Computed values

Calculations on Nb4CuC2S4 (No. 156) with r2SCAN+rVV10 yield a mean atomic volume of 15 Å3/atom. With r2SCAN+U, we obtain for palladium molybdenum fluoride (PdMoF5) (No. 38) a mean atomic volume of 17 Å3/atom. With r2SCAN+rVV10, we obtain for Ba2PCl (No. 166) a mean atomic volume of 35 Å3/atom. When Ba2PCl (R-3m) is measured, the volume is 35.15 Å³/atom (diffraction). Calculations on cesium sodium vanadium oxide (Cs2NaVO4) (No. 36) with DFT (PBE) yield a mean atomic volume of 22 Å3/atom. When Cs2NaVO4 (P21/m) is measured, the volume is 20.14 Å³/atom (diffraction). With r2SCAN meta-GGA, we obtain for Gd2Ru3Os intermetallic (No. 194) a mean atomic volume of 18 Å3/atom. With r2SCAN+rVV10, we obtain for LiCs2SbBr6 (No. 225) a mean atomic volume of 33 Å3/atom. Calculations on NaLi2FeF6 (P-31c) with r2SCAN+U yield a mean atomic volume of 11 Å3/atom. Calculations on Ni4GeAs3 (P63/mmc) with r2SCAN meta-GGA yield a mean atomic volume of 14 Å3/atom. Calculations on rubidium vanadium iodide (RbVI3) (No. 194) with r2SCAN+rVV10 yield a mean atomic volume of 37 Å3/atom. When RbVI3 (P63cm) is measured, the volume is 37.76 Å³/atom (diffraction). Calculations on CuCo2F6 (C2/m) with r2SCAN+U yield a mean atomic volume of 11 Å3/atom. Calculations on Mn2IrPt2Al2 (I4/mmm) with r2SCAN meta-GGA yield a mean atomic volume of 14 Å3/atom. With r2SCAN meta-GGA, we obtain for KV3Sb5 (P6/mmm) a mean atomic volume of 27 Å3/atom. With DFT (PBE), we obtain for MnMoF6 (R-3) a mean atomic volume of 16 Å3/atom. With r2SCAN+rVV10, we obtain for Hf3Te2S2Br4 (No. 10) a mean atomic volume of 29 Å3/atom. Calculations on ScMnNi4 intermetallic (No. 65) with r2SCAN meta-GGA yield a mean atomic volume of 13 Å3/atom. Calculations on GaMo4Se8 (Imm2) with DFT (PBE) yield a mean atomic volume of 21 Å3/atom. Measurements on it find a volume of 20.20 Å³/atom (45 K, diffraction). Calculations on mercury nickel palladium sulfide (Hg2Ni3PdS6) (No. 164) with r2SCAN+rVV10 yield a mean atomic volume of 17 Å3/atom. With r2SCAN+U, we obtain for LaCrO3 (R-3c) a mean atomic volume of 12 Å3/atom. Experimentally, it has a volume of 11.79 Å³/atom (diffraction). With r2SCANh, we obtain for manganese iron niobium oxide (MnFeNbO6) (No. 146) a mean atomic volume of 11 Å3/atom. With DFT (PBE), we obtain for soda ash (No. 193) a mean atomic volume of 11 Å3/atom. Experimentally, Na2CO3 (C2/m) has a volume of 11.52 Å³/atom (diffraction). Calculations on mercury cadmium oxide (Hg2CdO3) (No. 40) with r2SCAN+rVV10 yield a mean atomic volume of 15 Å3/atom. Calculations on Mg7ZrAu8 (Pm-3m) with r2SCAN meta-GGA yield a mean atomic volume of 18 Å3/atom. Calculations on chromium niobium vanadium oxide (CrNbVO6) (No. 7) with HSE06 hybrid DFT yield a mean atomic volume of 10 Å3/atom. With r2SCAN meta-GGA, we obtain for VMnPd2 (I4/mmm) a mean atomic volume of 15 Å3/atom. With r2SCAN meta-GGA, we obtain for barium monoaluminate (No. 44) a mean atomic volume of 15 Å3/atom. Measurements on BaAl2O4 (P6322) find a volume of 14.82 Å³/atom (diffraction). Calculations on CoB2O3F2 (R3) with r2SCAN+U+rVV10 yield a mean atomic volume of 10 Å3/atom. Calculations on rubidium germanium bromide (No. 160) with r2SCAN+rVV10 yield a mean atomic volume of 34 Å3/atom. As measured, RbGeBr3 (Pna21) has a volume of 34.80 Å³/atom (diffraction). With r2SCAN+rVV10, we obtain for CsLiAu2S2 (Cmme) a mean atomic volume of 25 Å3/atom. With r2SCAN+U, we obtain for indium vanadium fluoride (InVF3) (No. 221) a mean atomic volume of 15 Å3/atom. With r2SCAN meta-GGA, we obtain for RbLuSn intermetallic (No. 129) a mean atomic volume of 40 Å3/atom. With r2SCAN+U+rVV10, we obtain for FeCs3Cl2F4 (No. 123) a mean atomic volume of 23 Å3/atom. Calculations on lithium orthoantimonate (No. 13) with DFT (PBE) yield a mean atomic volume of 10 Å3/atom. In experiments on it, the volume is 9.49 Å³/atom (293 K, diffraction).